Simulation summary

When tetragonal LiAsSe2 (space group P4/mmm, tetragonal) is calculated with PBE+D2, the formation energy is -0.56 eV per atom.

When orthorhombic barium strontium zirconium oxide BaSrZr2O6 (space group Amm2, orthorhombic) is calculated with r2SCAN (remark: doubtful), the hole mass (harmonic mean over directions) is 1.343 m_e.

When hexagonal tin(IV) sulfide (space group P63/mmc, hexagonal) is calculated with PBE+D3(BJ), the energy relative to the Fd-3m structure is 273.1 meV/atom.

We ran PET-OMAD-S (machine-learned potential) on monoclinic yttrium scandium indium nitride YSc6InN8 (space group C2/m, monoclinic) and found that its formation energy is -1.74 eV per atom.

Experiment gives SrRuO3 (Pnma) at ambient pressure a band gap of 0 eV (a metal, no gap). When cubic SRO (space group Pm-3m, cubic) (5 GPa) is calculated with HSE06, the calculated band gap is 0.00 eV.

Measurements on FeNi2 (alloy, Fm-3m) find a saturation moment per atom of 1.444 μB (2 K, SQUID). We ran LDA on orthorhombic Fe-Ni compound FeNi2 (space group Cmcm, orthorhombic) and found that its net magnetic moment is 1.36 μB per atom.

When orthorhombic magnesium zinc oxide Mg5ZnO6 (space group Amm2, orthorhombic) is calculated with PBEsol, the volume is 11.1 Å³ per atom.

When a sheet of CaHCl is calculated with PBE0@PBE, the ionization potential is 7.32 eV.

We ran PBEsol on rhombohedral Ag-Co compound Ag2Co3 (space group R-3m, rhombohedral) and found that its density of states within about 0.2 eV of the Fermi level is 0.870 states/eV per atom, its spin polarisation near the Fermi level is -66.28 % and its largest spin moment on one atom is 1.726 μB.

When a two-dimensional crystal of magnesium lead oxide MgPb2O3 (in the MgSn2O3 lattice) is calculated with LDA, the calculated smallest direct gap is 2.665 eV.

We ran PBE+D3(BJ) on trigonal zirconium tin telluride ZrSnTe4 (space group P3m1, trigonal) (+1.6% equibiaxial strain in (0001), other strain components zero) and found that its density of states within about 0.2 eV of the Fermi level is 0.389 states/eV per atom, its energy relative to the unstrained cell is 4.086 meV/atom and its mean in-plane stress, positive in tension is 1.362 GPa.

When ZrSiO4 (space group Cmmm) (at 3 GPa) is calculated with PBE, the mean electron effective mass is 0.59 electron masses.

We ran AM05 on barium monoferrite (BaFe2S4) (biaxially strained by +1.6% in the (001) plane) and found that its calculated smallest direct gap is 0.696 eV.

Experiment gives LaScO3 (Pnma) a density of 5.786 g/cm³ (perovskite, from unit-cell volume) and a = 5.794, b = 8.095, c = 5.678 Å (295 K, on the paper's own axes). When orthorhombic lanthanum scandate (space group Pnma, orthorhombic) is calculated with PBEsol, the density is 5.875 g/cm³, the mean distance to the nearest neighbour is 2.147 Å, the lattice constant a is 5.773 Å, the lattice constant b is 8.047 Å, the lattice constant c is 5.642 Å and the shortest distance from Sc to another atom is 2.089 Å.

When orthorhombic hafnium titanate (space group Pnc2, orthorhombic) (biaxially strained by -1.2% in the (001) plane) is calculated with PBE, the volume is 11.5 Å³ per atom.

When CdTe (F-43m) is measured, the band gap is 1.44 eV. When zinc-blende cadmium telluride (space group F-43m, cubic) is calculated with GW (G0W0@PBE), the calculated smallest direct gap is 1.153 eV.

We ran PBEsol on hexagonal niobium vanadium nitride NbVN2 (space group P-6m2, hexagonal) and found that its density of states within about 0.4 eV of the Fermi level is 0.174 states/eV per atom and its energy relative to the P-6 order is 7.176 meV/atom.

Measurements on Ni (Fm-3m) find a volume of 10.94 Å³/atom (diffraction). We ran r2SCAN on Ni (space group Fm-3m) and found that its volume is 10.5 Å³ per atom.

When trigonal Sc2Ge2Te5 (space group P-3m1, trigonal) is calculated with vdW-DF-cx, the mean electron effective mass is 0.50 electron masses.

When a two-dimensional crystal of W2S3Se (uniaxial Δa/a_0 = +0.5%, with a the shortest lattice vector) is calculated with PBE0@PBE (remark: doubtful), the electron affinity is 2.86 eV.

We ran MEAM (force field) on orthorhombic Pt-Al compound Pt5Al3 (space group Pbam, orthorhombic) (biaxially strained by -1.2% in the (001) plane) and found that its energy relative to the unstrained cell is 3.894 meV/atom and its mean in-plane stress, positive in tension is -3.736 GPa.

When rhombohedral platinum cobalt silicide PtCo3Si4 (space group R3, rhombohedral) is calculated with GFN1-xTB (tight binding), the lowest optical phonon at the zone centre (negative if imaginary) is 92.84 cm⁻¹.

We ran PBE on monoclinic GeSiO4 (space group Pc, monoclinic) (uniaxially strained by +0.5% along [010]) and found that its mean electron effective mass is 0.63 electron masses.

We ran GLLB-SC on tetragonal yttrium scandium indium nitride YScInN3 (space group I4mm, tetragonal) (+2% equibiaxial strain in (100), other strain components zero) and found that its hole mass (harmonic mean over directions) is 0.446 m_e.

We ran r2SCAN on orthorhombic titanium niobium vanadium nitride Ti3Nb2VN6 (space group Amm2, orthorhombic) (biaxially strained by +1.5% in the (001) plane) and found that its volume is 10.0 Å³ per atom.

When Cd3HgSe4 (space group Pm) is calculated with PBE (remark: doubtful: it includes the strain energy of another functional's geometry), the formation energy is -0.52 eV per atom.

We ran LDA on GeZrO3 (space group I4/m) (at 0.5 GPa) and found that its hole mass (harmonic mean over directions) is 1.650 m_e.

When tetragonal Fe2Ni4GeSi (space group P4/mmm, tetragonal) is calculated with LDA, the density of states within about 0.2 eV of the Fermi level is 1.189 states/eV per atom, the spin polarisation near the Fermi level is -58.75 % and the largest spin moment on one atom is 2.089 μB.

Measurements on HfFe2 (Fd-3m) find a saturation moment per atom of 1.12 μB (4.2 K, saturation magnetization). When cubic Hf-Fe compound HfFe2 (space group Fd-3m, cubic) (opposite spins on successive (001) layers) is calculated with PBE, the net magnetic moment is 0.00 μB per atom.

We ran PBEsol on tetragonal V-Zn-Al compound VZn2Al (space group P4/mmm, tetragonal) (biaxially strained by -1% in the (100) plane) and found that its volume is 13.3 Å³ per atom.

When GaAs (space group P63/mmc) (at 4 GPa) is calculated with PBEsol, the density of states at the Fermi level is 0.385 states/eV per atom and the mean Fermi velocity is 8.903 10⁵ m/s.

We ran r2SCAN+D3(BJ)-ATM on orthorhombic SnSi3O8 (space group Immm, orthorhombic) and found that its mean electron effective mass is 0.37 electron masses.